1. SrRhNiGa<sub>2</sub> in I-4m2, #119, (100) surface plane, film 4.1 angstroms in thickness: DFT-PBEsol surface energy 1.23 J/m2
2. HfSnS<sub>2</sub>Se<sub>2</sub> in C2, #5, phosphorus dopant on a sulfur site (3-fold site), site fraction 1/8: N12 (remark: doubtful: it includes the strain energy of another functional's geometry) substitution energy E<sub>sub</sub> 1.47 eV
3. Ni<sub>7</sub>In<sub>3</sub> in C2/m, #12, (100) surface plane, film 6.5 angstroms in thickness: DFT-PBEsol electron work function 4.32 eV
4. BaScAs in P4/nmm, #129, lead dopant on an arsenic site, site fraction 1/8: optB88-vdW density of states within about 0.4 eV of the Fermi energy 1.053 states/eV per atom
5. Sn<sub>2</sub>Ge<sub>3</sub>SeTe<sub>4</sub> in R3m, #160, (11-20) surface plane, film 6.5 angstroms in thickness: DFT-r2SCAN (remark: doubtful: the cell's symmetry or starting geometry may have kept it from a lower structure) ionisation energy 5.00 eV
6. ordered Ga<sub>0.375</sub>Al<sub>0.625</sub>P in R3m, #160, neutral aluminum on the phosphorus site (site 7 of 8), 48 atoms/cell: DFT-r2SCAN average nearest-neighbor outward relaxation at the defect site 0.144 Å, max. displacement of host atoms 0.164 Å
7. BN (boron nitride) in P-6m2, #187, gold dopant on a boron site (site 1 of 2), x_Au = 12.5%: DFT-r2SCAN calculated width of the largest electronic gap close to E<sub>F</sub> 1.335 eV, calculated electronic gap between occupied and empty levels 0.000 eV; vs measured: undoped BN (P-6m2): optical gap = 6.04 eV (deep-UV cryogenic micro-photoluminescence of the exciton)
8. Sc5Te3 in P63/mcm, Zr substituting for Sc (8-fold site), 5% Zr: r²SCAN+rVV10 density of states within about 0.4 eV of the Fermi energy 0.784 states/eV per atom